r2SCAN shifted to the HSE06 gap predicts that GdAgSeS (space group P21) has a n(0) of 2.68, an optical permittivity ε_opt of 7.20, a refractive index at a wavelength of 589 nm of 2.98, a birefringence in the long-wavelength limit of 0.090, a birefringence at 589 nm of 0.085 and a lowest photon energy with direct absorption coefficient α_dir ≥ 1 μm⁻¹ of 2.46 eV.
r2SCAN+U shifted to the HSE06 gap predicts that Sr2YCu2MnO7 (space group Ima2) has a n(0) of 2.32, an optical permittivity ε_opt of 5.37, a refractive index at a wavelength of 589 nm of 2.71, a birefringence in the long-wavelength limit of 0.329, a birefringence at 589 nm of 0.628 and a lowest photon energy with direct absorption coefficient α_dir ≥ 1 μm⁻¹ of 2.26 eV.
r2SCAN+rVV10 shifted to the HSE06 gap gives RbTaSiS5 (space group P-1) a n(0) of 2.62, an optical permittivity ε_opt of 6.88, a refractive index at a wavelength of 589 nm of 2.67, a birefringence in the long-wavelength limit of 0.652, a birefringence at 589 nm of 0.200 and a lowest photon energy with direct absorption coefficient α_dir ≥ 1 μm⁻¹ of 1.58 eV.
r2SCAN+U+rVV10 shifted to the HSE06 gap gives Tl2HgVCl6 (space group I4/m) a n(0) of 2.08, an optical permittivity ε_opt of 4.33, a refractive index at a wavelength of 589 nm of 2.31, a birefringence in the long-wavelength limit of 0.083, a birefringence at 589 nm of 0.331 and a lowest photon energy with direct absorption coefficient α_dir ≥ 1 μm⁻¹ of 2.08 eV.
r2SCAN shifted to the HSE06 gap gives CaYSe2F (space group P4/nmm) a n(0) of 2.40, an optical permittivity ε_opt of 5.77, a refractive index at a wavelength of 589 nm of 2.49, a birefringence in the long-wavelength limit of 0.039, a birefringence at 589 nm of 0.148 and a lowest photon energy with direct absorption coefficient α_dir ≥ 1 μm⁻¹ of 0.66 eV.
r2SCAN+U shifted to the HSE06 gap predicts that BaMnV2O8 (space group C2/m) has a n(0) of 2.09, an optical permittivity ε_opt of 4.38, a refractive index at a wavelength of 589 nm of 2.18, a birefringence in the long-wavelength limit of 0.050, a birefringence at 589 nm of 0.046 and an Abbe number of 17.
r2SCAN+U shifted to the HSE06 gap predicts that Ag4CoF7 (space group P-1) has a n(0) of 1.95, an optical permittivity ε_opt of 3.81, a refractive index at a wavelength of 589 nm of 2.03, a birefringence in the long-wavelength limit of 0.170, a birefringence at 589 nm of 0.409 and a lowest photon energy with direct absorption coefficient α_dir ≥ 1 μm⁻¹ of 1.69 eV.
r2SCAN shifted to the HSE06 gap + SOC gives Pb2IF3 (space group Cmcm) a n(0) of 2.06, an optical permittivity ε_opt of 4.26, a refractive index at a wavelength of 589 nm of 2.17, a birefringence in the long-wavelength limit of 0.094, a birefringence at 589 nm of 0.135 and an Abbe number of 12.
r2SCAN+rVV10 shifted to the HSE06 gap predicts that CsY2InS4 (space group P-6m2) has a n(0) of 2.44, an optical permittivity ε_opt of 5.95, a refractive index at a wavelength of 589 nm of 2.62, a birefringence in the long-wavelength limit of 0.024, a birefringence at 589 nm of 0.030 and a lowest photon energy with direct absorption coefficient α_dir ≥ 1 μm⁻¹ of 2.89 eV.
r2SCAN+rVV10 shifted to the HSE06 gap gives Cs3La2ErTe6 (space group C2/m) a n(0) of 2.42, an optical permittivity ε_opt of 5.88, a refractive index at a wavelength of 589 nm of 2.70, a birefringence in the long-wavelength limit of 0.113, a birefringence at 589 nm of 0.203 and a lowest photon energy with direct absorption coefficient α_dir ≥ 1 μm⁻¹ of 2.71 eV.
r2SCAN+rVV10 shifted to the HSE06 gap gives Tl4InSbCl12 (space group P4/mmm) a n(0) of 2.01, an optical permittivity ε_opt of 4.05, a refractive index at a wavelength of 589 nm of 2.10, a birefringence in the long-wavelength limit of 0.009, a birefringence at 589 nm of 0.034 and a lowest photon energy with direct absorption coefficient α_dir ≥ 1 μm⁻¹ of 2.56 eV.
r2SCAN shifted to the HSE06 gap predicts that ZnBe2F6 (space group C2/c) has a n(0) of 1.38, an optical permittivity ε_opt of 1.91, a refractive index at a wavelength of 589 nm of 1.38, a birefringence in the long-wavelength limit of 0.006, a birefringence at 589 nm of 0.006 and an Abbe number of 130.
r2SCAN shifted to the HSE06 gap predicts that triclinic magnesium pyroborate has a n(0) of 1.62, an optical permittivity ε_opt of 2.61, a refractive index at a wavelength of 589 nm of 1.63, a birefringence in the long-wavelength limit of 0.077, a birefringence at 589 nm of 0.079 and an Abbe number of 80. Experimentally, Mg2B2O5 (suanite, P21/c) has a refractive index of 1.639 (at 589 nm, biaxial crystal).
r2SCAN+U shifted to the HSE06 gap predicts that RbV(HPO3)2 (space group Cmc21) has a n(0) of 1.65, an optical permittivity ε_opt of 2.72, a refractive index at a wavelength of 589 nm of 1.67, a birefringence in the long-wavelength limit of 0.073, a birefringence at 589 nm of 0.084 and an Abbe number of 36.
r2SCAN+U shifted to the HSE06 gap predicts that BaMn3(P2O7)2 (space group P21/c) has a n(0) of 1.67, an optical permittivity ε_opt of 2.79, a refractive index at a wavelength of 589 nm of 1.68, a birefringence in the long-wavelength limit of 0.017, a birefringence at 589 nm of 0.018 and an Abbe number of 68.
r2SCAN+rVV10 shifted to the HSE06 gap gives CsCu2AtCl2 (space group P21/m) a n(0) of 2.01, an optical permittivity ε_opt of 4.03, a refractive index at a wavelength of 589 nm of 2.08, a birefringence in the long-wavelength limit of 0.106, a birefringence at 589 nm of 0.142 and an Abbe number of 18.
r2SCAN shifted to the HSE06 gap gives Gd6IrO12 (space group R-3) a n(0) of 2.26, an optical permittivity ε_opt of 5.11, a refractive index at a wavelength of 589 nm of 2.62, a birefringence in the long-wavelength limit of 0.006, a birefringence at 589 nm of 0.229 and a lowest photon energy with direct absorption coefficient α_dir ≥ 1 μm⁻¹ of 2.12 eV.
r2SCAN shifted to the HSE06 gap predicts that Sr3TcH7 (space group P63/mmc) has a n(0) of 2.03, an optical permittivity ε_opt of 4.14, a refractive index at a wavelength of 589 nm of 2.17, a birefringence in the long-wavelength limit of 0.010, a birefringence at 589 nm of 0.033 and a lowest photon energy with direct absorption coefficient α_dir ≥ 1 μm⁻¹ of 2.38 eV.
r2SCAN+U shifted to the HSE06 gap gives BaZnMnF7 (space group P21/c) a n(0) of 1.56, an optical permittivity ε_opt of 2.43, a refractive index at a wavelength of 589 nm of 1.57, a birefringence in the long-wavelength limit of 0.067, a birefringence at 589 nm of 0.072 and an Abbe number of 54.
r2SCAN+rVV10 shifted to the HSE06 gap predicts that C3H11N11O3 (space group P-1) has a n(0) of 1.70, an optical permittivity ε_opt of 2.87, a refractive index at a wavelength of 589 nm of 1.73, a birefringence in the long-wavelength limit of 0.223, a birefringence at 589 nm of 0.267 and an Abbe number of 25.
r2SCAN+rVV10 shifted to the HSE06 gap gives Cs3YU2Se6 (space group C2/m) a n(0) of 2.55, an optical permittivity ε_opt of 6.53, a refractive index at a wavelength of 589 nm of 2.10, a birefringence in the long-wavelength limit of 0.482, a birefringence at 589 nm of 0.309 and a lowest photon energy with direct absorption coefficient α_dir ≥ 1 μm⁻¹ of 1.10 eV.
r2SCAN+rVV10 shifted to the HSE06 gap gives C15H12ClF2N3O3 (space group P-1) a n(0) of 1.87, an optical permittivity ε_opt of 3.50, a refractive index at a wavelength of 589 nm of 2.00, a birefringence in the long-wavelength limit of 0.543, a birefringence at 589 nm of 0.691 and a lowest photon energy with direct absorption coefficient α_dir ≥ 1 μm⁻¹ of 2.45 eV.
r2SCAN+U shifted to the HSE06 gap gives Zn2Mo3O8 (space group P63mc) a n(0) of 2.61, an optical permittivity ε_opt of 6.81, a refractive index at a wavelength of 589 nm of 2.80, a birefringence in the long-wavelength limit of 0.506, a birefringence at 589 nm of 0.660 and an Abbe number of 9.2.
r2SCAN shifted to the HSE06 gap + SOC gives K3Tl4InBr8 (space group R-3m) a n(0) of 2.03, an optical permittivity ε_opt of 4.13, a refractive index at a wavelength of 589 nm of 2.16, a birefringence in the long-wavelength limit of 0.007, a birefringence at 589 nm of 0.008 and a lowest photon energy with direct absorption coefficient α_dir ≥ 1 μm⁻¹ of 2.46 eV.
r2SCAN+rVV10 shifted to the HSE06 gap predicts that C10H12Cl2N4O2Zn (space group P-1) has a n(0) of 1.74, an optical permittivity ε_opt of 3.04, a refractive index at a wavelength of 589 nm of 1.78, a birefringence in the long-wavelength limit of 0.308, a birefringence at 589 nm of 0.345 and an Abbe number of 26.
r2SCAN+rVV10 shifted to the HSE06 gap gives C14H8N6Ni2 (space group C2/c) a n(0) of 1.89, an optical permittivity ε_opt of 3.56, a refractive index at a wavelength of 589 nm of 1.95, a birefringence in the long-wavelength limit of 0.378, a birefringence at 589 nm of 0.427 and an Abbe number of 20.
r2SCAN+rVV10 shifted to the HSE06 gap gives C10H12BN3O2 (space group Pc) a n(0) of 1.80, an optical permittivity ε_opt of 3.24, a refractive index at a wavelength of 589 nm of 1.86, a birefringence in the long-wavelength limit of 0.308, a birefringence at 589 nm of 0.377 and an Abbe number of 17.
r2SCAN+rVV10 shifted to the HSE06 gap predicts that HgCd3S4 (space group P-43m) has a n(0) of 2.42, an optical permittivity ε_opt of 5.88, a refractive index at a wavelength of 589 nm of 2.64, a lowest photon energy with direct absorption coefficient α_dir ≥ 1 μm⁻¹ of 1.68 eV, a theoretical excess of the optical onset over the energy gap of 0.02 eV and a lowest photon energy with direct absorption coefficient α_dir ≥ 10 μm⁻¹ of 2.90 eV.
r2SCAN shifted to the HSE06 gap predicts that Ag5MgSbO6 (space group P-31c) has a n(0) of 2.46, an optical permittivity ε_opt of 6.03, a refractive index at a wavelength of 589 nm of 2.79, a birefringence in the long-wavelength limit of 0.011, a birefringence at 589 nm of 0.004 and a lowest photon energy with direct absorption coefficient α_dir ≥ 1 μm⁻¹ of 2.18 eV.
r2SCAN+rVV10 shifted to the HSE06 gap predicts that hydrogen (space group Pa-3) has a n(0) of 1.22, an optical permittivity ε_opt of 1.49, a refractive index at a wavelength of 589 nm of 1.23, an Abbe number of 71, a lowest photon energy with direct absorption coefficient α_dir ≥ 1 μm⁻¹ of 11.49 eV and a theoretical excess of the optical onset over the energy gap of 0.52 eV. Experiment gives H2 (P63/mmc) a refractive index of 1.13 (at 514 nm, 4.4 K).
r2SCAN+rVV10 shifted to the HSE06 gap predicts that CuInNpSe3 (space group Cmcm) has a n(0) of 3.22, an optical permittivity ε_opt of 10.3, a refractive index at a wavelength of 589 nm of 3.19, a birefringence in the long-wavelength limit of 0.208, a birefringence at 589 nm of 0.486 and a lowest photon energy with direct absorption coefficient α_dir ≥ 1 μm⁻¹ of 1.13 eV.
r2SCAN shifted to the HSE06 gap gives K4ScPu3O8 (space group R-3m) a n(0) of 2.15, an optical permittivity ε_opt of 4.62, a refractive index at a wavelength of 589 nm of 2.68, a birefringence in the long-wavelength limit of 0.329, a birefringence at 589 nm of 1.012 and a lowest photon energy with direct absorption coefficient α_dir ≥ 1 μm⁻¹ of 1.89 eV.